Si substituting for In (site 4 of 4) in In4Se3S in P3m1 (1 in 16) was studied in PBE+D3(BJ) (remark: doubtful: the moment doesn't fit the electron count, so bands are partly filled on this k-mesh), where its cell spin magnetic moment equals 0.779 Bohr magnetons and its largest single-site spin moment (m_max) equals 0.051 Bohr magnetons.
tetragonal ordered Sn0.75Si0.25 in #115 was studied in MACE-MPA-0 (machine-learned potential), where its GH equals 14.00 GPa, its E_VRH equals 38.32 GPa, its mixing energy relative to Si and Sn in the Fd-3m structure equals 115.2 meV/atom, its VRH Poisson's ratio equals 0.368, its polycrystalline longitudinal sound velocity equals 3.617 km s⁻¹ and its transverse acoustic velocity vT in polycrystalline form equals 1.652 km s⁻¹.
monoclinic Al2InGa5As8 in #8 was studied in LDA, where its electron effective mass m* equals 0.04 m₀.
Within PBEsol, hexagonal ordered WGe0.5Si0.5 in #187 is found to have a DOS near EF (about ±0.2 eV) of 0.324 states/eV per atom and an average band velocity magnitude at EF of 4.693 10⁵ m/s.
Within PBEsol, a (111) slab of awaruite (Ni3Fe) (film thickness 6.0 Å) is found to have a net magnetization of 1.22 μ_B/atom.
A slab cut parallel to the (010) plane of TiAl2 (approximately 12 Å thick, with Si on the outermost Al sites) was studied in PBE, where its WF equals 3.66 eV.
Within LDA, 4Hc-TaSe2 (remark: doubtful: it includes the strain energy of another functional's geometry) is found to have a formation energy per atom of -0.83 eV atom⁻¹.
The (110) surface of NaSbO2 in C2/c (9.2 Å film) was studied in r2SCAN, where its ionization potential equals 4.20 eV.
Within r2SCAN+D3(BJ), a free-standing 2D crystal of In6Te3SeS2 (remark: doubtful) is found to have an electron affinity χ of 4.06 eV.
A neutral Pd vacancy in PtPd2 in I4/mmm (27-atom cell) was studied in PBE (remark: doubtful), where its DOS near EF (about ±0.4 eV) equals 1.559 states/eV per atom.
monoclinic BaAg2HfO4 in #12 was studied in PBEsol, where its unit-cell edge length a equals 12.49 Å, its unit cell dimension b equals 3.395 Å, its c equals 6.712 Å, its ρ equals 7.030 g cm⁻³, its nearest-neighbor distance averaged over all atoms equals 2.101 Å and its mean Hf–neighbor distance (6 nearest neighbors) equals 2.111 Å.
A (010) slab of demicheleite-(I) (BiSI) (film thickness 8.3 Å) was studied in PW91, where its ionization potential equals 6.07 eV. As measured, BiSI (Pnma) has an ionisation energy of 6.1 eV (approximate, BiOI contamination on sample surface).
Within PBEsol, a neutral B vacancy in LaB6 in Pm-3m (28-atom cell) is found to have a mean radial shift ⟨Δr⟩ of the defect's first neighbours (negative if inward) of -0.024 Å and a maximum host-atom displacement of 0.038 Å.
orthorhombic WTiO4 (100) in #65 (film thickness 6.7 Å) was studied in PBE, where its nearest-neighbor distance averaged over all atoms equals 1.894 Å, its slab thickness between the outermost nuclei equals 6.414 Å and its shortest nearest-neighbor distance equals 1.803 Å.
Within PBE, trigonal ZrTi2N3 (10-10) in #164 (film thickness 10.7 Å) is found to have a WF of 3.98 eV.
Within PBE, orthorhombic Ta2Mo (001) in #69 (film thickness 6.8 Å) is found to have a WF of 4.69 eV.
A free-standing 2D crystal of rhombohedral InSe in #160 (2-layer) was studied in PBE+D3(BJ), where its ionization potential equals 5.63 eV.
Within LDA, a sheet of BiSb3Se2Te4 in Cm (3 layers) (remark: doubtful) is found to have an ionization potential of 5.03 eV.
Within LDA, B2 NiAl (110) in #221 (film thickness 6.1 Å) is found to have a WF of 4.78 eV. Experiment gives it a work function of 4.8 eV (single crystal, (110) face).
A neutral phosphorus vacancy defect (site 3 of 7) in trigonal Ga4Al4P7As in #156 (calculated in a cell of 48 atoms) was studied in LDA (remark: doubtful), where its cell spin magnetic moment equals 0.223 Bohr magnetons and its largest single-site spin moment (m_max) equals 0.020 Bohr magnetons.
Within PET-MAD-S 1.6 (machine-learned potential), orthorhombic Cs2Pd3S4 in #69 is found to have a GH of 11.24 GPa, an E_VRH of 29.41 GPa, a VRH Poisson's ratio of 0.309, a polycrystalline longitudinal sound velocity of 2.877 km s⁻¹, a transverse acoustic velocity vT in polycrystalline form of 1.513 km s⁻¹ and a θD from the mean sound velocity of 168.3 K.
thorite (ThSiO4) was studied in MACE-MPA-0 (machine-learned potential), where its GH equals 60.99 GPa, its E_VRH equals 162.0 GPa, its elastic stiffness coefficient c11 equals 272.3 GPa, its elastic stiffness coefficient c12 equals 41.39 GPa, its elastic stiffness coefficient c13 equals 113.1 GPa and its elastic stiffness coefficient c33 equals 386.1 GPa.
A tin-for-arsenic substitution (site 1 of 3) in rhombohedral ordered GaP0.25As0.75 in #160 (site fraction 1/12) was studied in PBEsol, where its unit-cell edge length a equals 3.972 Å, its c equals 39.25 Å, its doped-site bond distance d_avg, averaged over the 4 nearest neighbours equals 2.555 Å and its change in cell volume per atom equals 1.563 %.
Within PBE, a neutral arsenic vacancy defect (site 5 of 6) in monoclinic InGa2Al3As6 in #6 (calculated in a cell of 24 atoms) (remark: doubtful) is found to have a cell spin magnetic moment of 0.190 Bohr magnetons and a largest single-site spin moment (m_max) of 0.048 Bohr magnetons.
Within MACE-MPA-0 (machine-learned potential), a neutral arsenic-on-phosphorus antisite defect in monoclinic ordered GaP0.4As0.6 in #8 (30-atom cell, chemical potentials of the pure elements) is found to have a defect formation energy of 0.14 eV.
Within HSE06, Ti5VO10 in Amm2 is found to have a largest single-site spin moment (m_max) of 1.694 Bohr magnetons.
Within r2SCAN, hexagonal Mo3CrN4 in #187 (remark: doubtful) is found to have a DOS near EF (about ±0.4 eV) of 0.516 states/eV per atom.
orthorhombic Nb8C5N in #65 was studied in PW91, where its DOS near EF (about ±0.4 eV) equals 0.418 states/eV per atom.
Within GFN1-xTB (tight binding), Si2CGe in P63mc is found to have a DOS near EF (about ±0.4 eV) of 0.131 states/eV per atom.
The (010) surface of TiPtSi in Pnma (3.8 Å film) was studied in PBEsol, where its WF equals 4.54 eV.
Within PET-MAD-S 1.6+D3(BJ) (machine-learned potential), beta-Si3N4 (0001) (film thickness 4.4 Å) is found to have an E_surf of 3.33 J m-2. Experiment gives Si3N4 (phase not stated) a mean surface energy of 1.8 J/m² (clean powder).
Within EAM (force field), orthorhombic Co2PtPd in #47 is found to have a GH of 66.18 GPa, an E_VRH of 180.6 GPa, a VRH Poisson's ratio of 0.365, a polycrystalline longitudinal sound velocity of 4.809 km s⁻¹, a transverse acoustic velocity vT in polycrystalline form of 2.220 km s⁻¹ and a θD from the mean sound velocity of 316.9 K.